CuTe₂Br (P2₁/c), (010)-oriented surface, 9.6 Å slab; PBE; surface energy γ 0.25 J m⁻²
ZnHgSTe (Pmm2); r²SCAN; lattice parameter a 4.187 Å; unit-cell parameter b 4.284 Å; c lattice constant 6.030 Å
TiSi (Cmmm), (010)-oriented surface, 10.5 Å slab; AM05; DOS near EF (about ±0.2 eV) 0.701 states/eV per atom
YSc₂N₃ (C2/m), (010)-oriented surface, 4.9 Å slab; r²SCAN; E_vac − E_CBM 2.69 eV
La2AsN (P4/mmm); RPBE; average volume per atom 25.4 Å³ per atom
MnCoPd₂ (Pmmm), (110)-oriented surface, 8.9 Å slab; r²SCAN; net spin moment 1.73 μB/atom
Pb2SnI6 (P-3m1); PBE+D3(BJ); lattice parameter a 4.528 Å; c lattice constant 20.92 Å
WMoS₂Se₂ (Cm), two-dimensional crystal, 1-layer slab; HSE06@PBE; computed direct gap Eg,dir 2.259 eV [observed: WMoS2Se2 (alloy, P63/mmc): optical gap = 1.74 eV (nanostructure, UV-Vis absorbance)]
Ga₄Se₃S, two-dimensional crystal; PBE+D4 (remark: doubtful: it includes the strain energy of another functional's geometry); E_mix (reference: GaSe and GaS sheets of the same type) 4.799 meV/atom
WMoS₄ (C2/m), two-dimensional crystal, 2L; GLLB-SC; computed electronic band gap 1.83 eV [observed: WMoS4 (alloy, P63/mmc): optical gap = 1.87 eV (1 layer, reflectance contrast at room temperature)]
Au, (110)-oriented surface, 4.3 Å slab; PBEsol; mean nearest-neighbor separation 2.792 Å; distance between the top and bottom atomic planes of the slab 2.761 Å; minimum atomic pair distance r_min 2.761 Å
Co2ZrSi2 (I4/mmm), (100) surface, 9.3 Å film; PBE; DOS near EF (about ±0.2 eV) 0.929 states/eV per atom
Ge₃SiO₈ (C2/m), V_{O}⁰ (site 3 of 3), supercell size: 36 atoms, reference: pure elements; MACE-MPA-0 (machine-learned potential); defect formation energy 4.26 eV
Li₂ReCl₆ (R3̄); HSE06@PBE; net spin moment 0.33 μB/atom
Li₂CrF₆ (P4₂/mnm), (100)-oriented surface, 4.6 Å slab; PBEsol; largest local magnetic moment (spin contribution) 1.516 Bohr magnetons
rock-salt LaTe; PBE+D3(BJ); average volume per atom 32.8 Å³ per atom [observed: volume = 33.32 Å³/atom (diffraction)]
W3MoS6Te2 (Pm); PBE+D3(BJ); electron effective mass m* 0.60 m₀
SnBiSbTe₄ (R3m), two-dimensional crystal, 2L; rev-vdW-DF2 (remark: doubtful); ionization potential (IP) 4.96 eV
PbSnSe₂ (R3̄m), (112̄0)-oriented surface, 8.5 Å slab; HSE06@PBE; computed direct gap Eg,dir 1.266 eV
AgLi₅AlSn (R3m), Pb_{Ag}, site fraction 1/4; PET-OMAD-S (machine-learned potential); ΔE_sub 0.53 eV
Ga4AlP5 (I-4m2), (100) surface, 3.9 Å film; PET-MAD-S 1.6 (machine-learned potential); surface energy γ 0.73 J m⁻²
K5SnAs3 (P21/c), neutral As vacancy (6-fold site), 36-atom cell, from the pure elements; LDA (remark: doubtful: it includes the strain energy of another functional's geometry); defect formation energy 1.63 eV
C4Si (R-3m), (10-11) surface, 9.5 Å film; HSE06; computed electronic band gap 0.00 eV
Ir₅CoAl₆ (Cmmm); LDA; DOS near EF (about ±0.4 eV) 0.293 states/eV per atom; spin polarization near EF 4.04 %; largest local magnetic moment (spin contribution) 0.133 Bohr magnetons